Calculated properties

Au2Mg3 in R-3m by SOGGA11 (remark: doubtful: it includes the strain energy of another functional's geometry) → formation energy -0.28 eV per atom
Mo4ScW in C2/m, +2% strain applied along the [001] axis by PET-MAD-S 1.6 (machine-learned potential) → energy relative to the unstrained cell 4.991 meV/atom, uniaxial stress, positive in tension 4.922 GPa
CaO8Pt4 in R-3m by r²SCAN → density of states within about 0.4 eV of the Fermi level 0.649 states/eV per atom
Mg2ZnAs2 in Ibam, -3% uniaxial strain along [001] by r²SCAN → lattice constant a 6.491 Å, lattice constant b 11.25 Å, lattice constant c 5.364 Å, density 4.473 g/cm³, mean distance to the nearest neighbour 2.592 Å, shortest distance from As to its first shell of neighbours 2.533 Å
AgLaNZr in Cmcm, (100) plane strained biaxially by +2% by r²SCAN → density of states within about 0.2 eV of the Fermi level 0.502 states/eV per atom, energy relative to the unstrained cell 9.271 meV/atom, mean in-plane stress, positive in tension 3.798 GPa
CoAu3Ni3 in Imm2 by EAM (force field) → shear modulus (Hill average) 31.13 GPa, Young's modulus (Hill average) 87.16 GPa, Poisson's ratio (Hill average) 0.400, longitudinal speed of sound in a polycrystal 3.609 km/s, transverse speed of sound in a polycrystal 1.474 km/s, elastic Debye temperature 207.8 K
Na2Sb2Th in P-3m1, +2.25% shear, axes [1-100] and [11-20] by r²SCAN+SOC (remark: doubtful) → electron effective mass 0.67 electron masses
Fe6Cu3PdNi2 in P4/mmm by PET-OMat-S (machine-learned potential) → formation energy 0.06 eV per atom
GaLiS2 in Fdd2 by PBE0 → calculated band gap 4.86 eV; vs expt.: GaLiS2 (orthorhombic Pna21): band gap = 4.15 eV (single crystal, optical absorption)
CuNi6Os in P4/mmm by LDA → calculated band gap 0.00 eV
GaMo in R-3m by vdW-DF-C09 → density of states within about 0.2 eV of the Fermi level 0.650 states/eV per atom, mean Fermi velocity 5.659 10⁵ m/s
O4Rb4Si in P-1, [100] axis strained by -3%, remaining dimensions unchanged by r²SCAN → calculated band gap 3.42 eV
Ca2P4SiSn in I-4 by HSE06 → calculated band gap 2.14 eV
ilmenite-type GeO3Zn by SCAN → calculated smallest direct gap 3.233 eV
Ba3O4Sn in Pmm2 by PBEsol → bulk modulus 69 GPa
Ru2Si3Zr in I4/mmm by r²SCAN → density 6.481 g/cm³, mean distance to the nearest neighbour 2.445 Å, lattice constant a 4.070 Å, lattice constant c 23.36 Å, mean distance from the Ru site to its first shell of neighbours 2.343 Å
InSnS3 in C2/m by vdW-DF-cx → hole mass (harmonic mean over directions) 0.704 m_e
MgSbF5 in Immm by PET-MAD-S 1.6 (machine-learned potential) → shear modulus (Hill average) 31.31 GPa, Young's modulus (Hill average) 72.57 GPa, Poisson's ratio (Hill average) 0.159, longitudinal speed of sound in a polycrystal 4.402 km/s, transverse speed of sound in a polycrystal 2.804 km/s, elastic Debye temperature 377.6 K
Ca5Ga2P4 in Cmce, at a pressure of 6 GPa by r²SCAN → density of states within about 0.4 eV of the Fermi level 0.171 states/eV per atom
MgPd2Zn in P4/mmm, P4/mmm order with 67% unlike pairs by HSE06 → calculated band gap 0.00 eV
delta-AuSn in P63/mmc, +0.75% strain applied along the [0001] axis by HSE06 → calculated band gap 0.00 eV; vs expt.: unstrained AuSn (B8_1, P63/mmc): band gap = 0 eV (a metal, no gap)
CdI2-type SiS2 in P-3m1, +2.25% shear strain between [0001] and [11-20] by HSE06+D3 (remark: doubtful) → hole mass (harmonic mean over directions) 0.468 m_e
Cu2GeSb2Sr in P-3m1, (0001) plane strained biaxially by +2% by PBEsol → density of states within about 0.2 eV of the Fermi level 0.168 states/eV per atom, energy relative to the unstrained cell 6.681 meV/atom, mean in-plane stress, positive in tension 2.400 GPa
MoS3SeW, two-dimensional crystal, +2% in-plane uniaxial strain perpendicular to the shortest lattice vector, other dimensions fixed by HISS → calculated smallest direct gap 2.088 eV, energy relative to the unstrained cell 5.510 meV/atom, uniaxial stress, positive in tension 2.969 N/m
CaZrTeO6 in P312 by r²SCAN → electron effective mass 0.57 electron masses
S3SeV2 in P3m1 by vdW-DF-cx (remark: doubtful: it includes the strain energy of another functional's geometry) → formation energy -1.01 eV per atom
C2Cr3Mo2 in C2/m, -1.2% strain applied along the [100] axis by HSE06 → calculated band gap 0.00 eV
BPdPt in P2/m by vdW-DF-cx (remark: doubtful: it includes the strain energy of another functional's geometry) → energy relative to the Pmn21 order -10.48 meV/atom
In3GaAl2As6 in Cm, +1.2% biaxial strain in the (001) plane by HSE06 → longest distance from Ga to its first shell of neighbours 2.511 Å, strain normal to the (001) plane -0.957 %
AsSSc in P4/nmm by optPBE-vdW → volume 18.6 Å³ per atom
X2-O5SiY2 in C2/c, (010) plane strained biaxially by +0.5% by PET-MAD-S 1.6 (machine-learned potential) → volume 13.5 Å³ per atom; vs expt.: unstrained O5SiY2 (C2/c): volume = 13.83 Å³/atom (diffraction)
SnB2VO6 in R-3, -2.4% uniaxial strain along [0001] by PBEsol → magnetic moment 0.10 μB per atom